## In5AlP4As2 [P3m1], +2.4% biaxial strain in the (0001) plane, other dimensions held
evGW0@r2SCAN results
calculated band gap: 1.03 eV

## In2NP [P3m1], -0.75% biaxial strain in the (0001) plane
r2SCAN results
lattice parameter a: 3.823 angstrom
unit cell dimension c: 12.71 angstrom
mass density: 5.669 g/cc
mean nearest-neighbour (NN) spacing: 2.290 angstrom
smallest first-neighbour distance of nitrogen: 2.157 angstrom
longest center-to-vertex distance in the N coordination polyhedron: 2.279 angstrom

## CuAuSn [I4/mmm], +1.5% biaxial strain in the (001) plane
r2SCAN results
remark: without LO-TO splitting
ω_max(Γ): 174 cm⁻¹

## FePtO3 [R-3, No. 148]
TASK results
remark: not the ground state
average DOS within approximately ±0.2 eV of the Fermi level: 0.729 states/eV per atom
maximum spin magnetic moment on a single atom: 3.918 Bohr magnetons

## MgBe2Zn2Te5 [R3m, No. 160]
r2SCAN results
mass density: 4.960 g/cc
mean nearest-neighbour (NN) spacing: 2.554 angstrom
lattice parameter a: 4.231 angstrom
unit cell dimension c: 52.55 angstrom
mean radius of the first coordination shell around the tellurium site: 2.588 angstrom

## Ca4Zn4SiGe3 [Imm2, No. 44]
r2SCAN results
atomic volume: 21.5 Å³/atom

## Rb2VMnF6 [Fm-3m, No. 225]
MACE-MPA-0 (machine-learned potential) results
G_H: 32.65 GPa
Young's modulus E in the Hill approximation: 81.80 GPa
elastic stiffness c11: 99.16 GPa
elastic stiffness c12: 33.10 GPa
elastic stiffness c44: 32.40 GPa
Poisson's ratio (Voigt–Reuss–Hill average): 0.253

## Mg3GaO [Pm-3m, No. 221]
SevenNet-l3i5 (machine-learned potential) results
remark: without LO-TO splitting
ω_max(Γ): 462 cm⁻¹

## K6Hg3O [C2/m]
PBEsol results
atomic volume: 36.3 Å³/atom

## MgCd3Se2Te2 [P3m1, No. 156], pressurized to 8 GPa
HSE06 results
calculated band gap: 1.62 eV

## Ta2Au3 [Fmmm]
r2SCAN results
atomic volume: 17.4 Å³/atom

## Sn2TiS5Se [Cm, No. 8]
rVV10 results
remark: without LO-TO splitting
ω_max(Γ): 325 cm⁻¹

## Sn6SiO8 [F-43m, No. 216]
PBEsol results
bulk modulus K: 42 GPa

## Cs2SN2 [R-3m, No. 166]
LDA results
min. optical phonon freq. at Γ (imag. as negative): 69.68 cm⁻¹

## BaSWO6 [P3, No. 143]
r2SCAN results
electron band mass: 1.13 m0

## GeBiTe3 [R-3, No. 148]
PET-OMat-S+D3(BJ) (machine-learned potential) results
elastic stiffness c44: 14.55 GPa
Poisson's ratio (Voigt–Reuss–Hill average): 0.276

## B5PAsSb3 [R3m, No. 160], +0.75% equibiaxial strain in (10-10)
CHGNet 0.3.0 (machine-learned potential) results
remark: without LO-TO splitting
ω_max(Γ): 833 cm⁻¹

## Sn2PbSi [P3m1, No. 156], pressurized to 1.5 GPa
r2SCAN results
atomic volume: 31.5 Å³/atom

## InAl3P2Sb2 [R3m, No. 160], +0.5% equibiaxial strain in (0001)
HSE06 results
remark: without LO-TO splitting
ω_max(Γ): 436 cm⁻¹

## AuPt2Zn [I-4m2, No. 119], -1% equibiaxial strain in (001)
MACE-MPA-0 (machine-learned potential) results
remark: without LO-TO splitting
ω_max(Γ): 156 cm⁻¹

## pyrite-type stannic oxide [Pa-3, No. 205], +1% axial strain in the [111] direction
rigid-ion Morse (force field) results
remark: without LO-TO splitting
ω_max(Γ): 772 cm⁻¹
experimental value: unstrained SnO2 (rutile, P42/mnm): highest zone-centre phonon = 779.2 cm⁻¹ (powder, Raman)

## In7Sn3 [C2/m]
vdW-DF-cx results
average DOS within approximately ±0.2 eV of the Fermi level: 0.487 states/eV per atom

## Y2PtNi [P4/mmm, No. 123]
MACE-MPA-0 (machine-learned potential) results
remark: without LO-TO splitting
ω_max(Γ): 160 cm⁻¹

## Cs2CaCd2S4 [C2/m, No. 12], +2.4% axial strain in the [100] direction
r2SCAN results
energy difference ΔE with respect to the unstrained lattice: 1.994 meV atom⁻¹
stress along the uniaxial loading direction (positive for tension): 0.888 GPa